Simulation summary

Crystal & Space group & System & observed & Theory & Remark & Result \\
\hline
Pb$_{3}$CdSe$_{4}$ & Amm2 & external pressure of 4 GPa & - & r2SCAN+rVV10 & doubtful & refractive index at 589 nm 4.933; imaginary refractive index (589 nm) 1.759 \\
MgScTi$_{4}$Ni$_{6}$ & I4/mmm & -1.6% [110] uniaxial strain & - & DFT-r2SCAN & - & N(E) within ~0.4 eV of E$_{F}$ 0.924 states/eV per atom; total energy per atom referenced to zero strain 1.145 meV atom⁻¹; stress along the uniaxial loading direction (positive for tension) -1.698 GPa \\
SrMoS$_{3}$ & Pm$\bar{3}$m & - & - & rMS-RPBEl & - & N(E) within ~0.2 eV of E$_{F}$ 0.515 states/eV per atom \\
B$_{2}$S$_{2}$O$_{9}$ & C2 & (001) plane strained biaxially by +1.5%, remaining dimensions unchanged & - & mTASK & - & hole effective mass (harmonic mean over directions) 3.020 m_0 \\
ZnCdGe$_{2}$P$_{2}$As$_{2}$ & C2 & [010], [100] shear strain component = +4.5% & - & B1WC & - & computed min. direct gap 1.082 eV \\
MgNb$_{2}$C & R3m & - & - & SevenNet-0 (machine-learned potential) & - & formation enthalpy -0.30 eV/atom \\
WAs2 & C2/m & +0.8% biaxial strain in the (001) plane & - & DFT (LDA) & - & N(E) within ~0.2 eV of E$_{F}$ 0.420 states/eV per atom \\
V$_{2}$Cu & Fmmm & (001) in-plane biaxial strain of +1.6% & - & DFT-r2SCAN & - & a 3.221 angstrom; unit cell dimension b 3.902 angstrom; c 12.28 angstrom; ρ$_{calc}$ 7.121 g/cc; ⟨d$_{NN}$⟩ 2.530 angstrom; min. V–1NN distance 2.530 angstrom \\
TaCo$_{4}$Si$_{5}$ & P4/mmm & in the unit cell of TaCo$_{4}$Al$_{5}$ & - & DFT-PBEsol & - & N(E) within ~0.2 eV of E$_{F}$ 0.740 states/eV per atom; spin polarization ratio near the Fermi energy -37.99 %; maximum local spin moment 0.658 Bohr magnetons \\
HfZrTi2Mn2Ru2 & P-4m2 & - & - & SevenNet-l3i5 (machine-learned potential) & - & formation enthalpy -0.46 eV/atom \\
BaSnO$_{3}$ & R$\bar{3}$m & - & BaSnO3 (Pm-3m): transverse speed of sound 3814 m/s, or 3.814 km/s (ceramic, 95% dense, ultrasonic pulse-echo); BaSnO3 (cubic, Pm-3m): Poisson's ratio 0.22 (ceramic), longitudinal speed of sound 6150 m/s (single crystal, 298 K, flux-grown), Debye temperature 522 K (ceramic, from elastic constants, about 95% dense, ultrasonic pulse-echo) & DFT-HSE06 & - & elastic stiffness c33 238.6 GPa; elastic stiffness c44 18.40 GPa; ν (Hill average) 0.338; longitudinal acoustic velocity (polycrystalline average) 4.853 km s⁻¹; isotropic aggregate V$_{S}$ 2.402 km s⁻¹; Debye temperature from elastic wave velocities 322.7 K \\
YPt$_{3}$Ge & P4mm & - & - & MACE-MPA-0 (machine-learned potential) & - & volume per atom 18.7 A^3/atom \\
NaCrSe$_{2}$ & P$\bar{3}$m1 & external pressure of 3 GPa & NaCrSe2 (R-3m) at ambient pressure: volume 20.50 Å³/atom (300 K, diffraction) & WC & - & volume per atom 19.4 A^3/atom \\
RhCo$_{6}$Pt & P$\bar{6}$m2 & - & - & optB86b-vdW & doubtful: it includes the strain energy of another functional's geometry & formation enthalpy -0.03 eV/atom \\
BaRh$_{3}$Zn$_{2}$ & P6/mmm & (0001) in-plane biaxial strain of -1.2% & - & DFT-r2SCAN & - & a 5.556 angstrom; c 3.993 angstrom; ρ$_{calc}$ 8.970 g/cc; ⟨d$_{NN}$⟩ 2.669 angstrom; min. Ba–1NN distance 3.208 angstrom; maximum first-shell Ba–neighbour separation r$_{max}$ 3.421 angstrom \\
Cd$_{2}$Pb$_{3}$Sn$_{3}$S$_{8}$ & Pmm2 & +0.5% [100] uniaxial strain & - & SevenNet-l3i5 (machine-learned potential) & - & total energy per atom referenced to zero strain 0.093 meV atom⁻¹; stress along the uniaxial loading direction (positive for tension) 0.239 GPa \\
Zr3C & P6322 & - & - & r2SCAN+rVV10 & - & volume per atom 19.0 A^3/atom \\
InPbTe$_{2}$ & P4/mmm & - & - & DFT (LDA) & - & computed energy band gap 0.00 eV \\
Nb2CrB6 & P6/mmm & - & - & rSCAN & - & total magnetic moment per atom 0.28 Bohr magnetons per atom \\
AgPAsN & I2$_{1}$2$_{1}$2$_{1}$ & - & - & BEEF-vdW & - & N(E) within ~0.2 eV of E$_{F}$ 0.053 states/eV per atom \\
RhTi$_{4}$Al$_{5}$ & P4/mmm & - & - & HISS & - & computed energy band gap 0.00 eV \\
UPt$_{2}$In & I4/mmm & - & - & DFT-HSE06 & - & N(E) within ~0.4 eV of E$_{F}$ 0.529 states/eV per atom; maximum local spin moment 1.938 Bohr magnetons \\
Cu$_{2}$HgSiO$_{4}$ & Pmn2$_{1}$ & - & - & DFT-PBEsol & - & volume per atom 11.8 A^3/atom \\
Cd$_{3}$Hg$_{2}$Se$_{3}$Te$_{2}$ & R3m & external pressure of 4 GPa & - & DFT-r2SCAN & - & a 4.057 angstrom; c 50.36 angstrom; ρ$_{calc}$ 8.538 g/cc; ⟨d$_{NN}$⟩ 2.842 angstrom; average of the 6 shortest interatomic distances from the Hg site 2.884 angstrom \\